With LDA, we obtain for rock-salt CsBr an atomic volume of 44 Å^3/atom. With GGA-PBE, we obtain for VAu4 (I4/m) (remark: not the ground state) a DOS within ~0.2 eV of EF of 0.893 states/eV per atom, a spin polarisation near the Fermi level of 65.78 %, a largest on-site spin moment of 1.878 μB, a direction-averaged Drude plasma frequency of 3.584 eV, a Drude ħω_p (ab-plane component) of 3.550 eV and a Drude plasma energy ħω_p along the c axis of 3.651 eV. When it is measured, the ordered moment is 1 μB (for V, pulsed-field magnetization). With GGA-PBE, we obtain for Ga2TiO5 (C2/c) a theoretical band-gap energy of 2.3 eV. With PET-MAD-S 1.6+D3(BJ) (machine-learned potential), we obtain for cubic BaCl2 an energy relative to the Pnma phase of 1.84 meV/atom. With GGA-PBE, we obtain for B2 RuAl (Pm-3m) (biaxially strained by +2% in the (111) plane, cell otherwise fixed) a DOS within ~0.2 eV of EF of 0.827 states/eV per atom and a mean Fermi speed of 5.364 10⁵ m/s. With r²SCAN, we obtain for zinc-blende GeC (F-43m) (+2% equibiaxial strain in (001)) an atomic volume of 12 Å^3/atom. With PET-OMat-S (machine-learned potential), we obtain for Ru6GeSi (R-3m) a minimum optical phonon frequency ω_min at the Γ point (imaginary modes negative) of 29.04 cm⁻¹. With MACE-MPA-0 (machine-learned potential), we obtain for TiCu (P-6m2) (-0.8% equibiaxial strain in (0001)) (remark: without LO-TO splitting) a highest optical phonon frequency at Γ of 227 cm⁻¹. Calculations on Ru2IrCo (P3m1) with r²SCAN yield a magnetic moment of 0.5 μB per atom. With GGA-PBE, we obtain for TiTaNbAl9 (Fmm2) a DOS within ~0.4 eV of EF of 0.272 states/eV per atom. Calculations on YP (Fm-3m) with GGA-PBEsol yield a bulk elastic modulus of 92 GPa. Calculations on TmVRh (Pnma) with GGA-PBE yield a formation energy of -0.4 eV atom⁻¹. With PET-OMAD-S (machine-learned potential), we obtain for ZnIn2Se4 (I-4) an atomic volume of 26 Å^3/atom. When it is measured, the volume is 26.60 Å³/atom (diffraction). Calculations on Ti2Fe3Ga (P6_3/mmc) with PET-OMat-S (machine-learned potential) yield an atomic volume of 13 Å^3/atom. With GGA-PBE, we obtain for a 2D form of Ga2SeS (remark: doubtful) an EA of 4.0 eV. With GGA-PBE, we obtain for SiHfCN (P4/mmm) a density of 8.532 g/cm^3, an average nearest-neighbour interatomic distance of 2.169 Å, a unit-cell edge length a of 3.230 Å, a c-axis length of 4.339 Å and a mean Si-site bond distance (CN = 6) of 2.246 Å.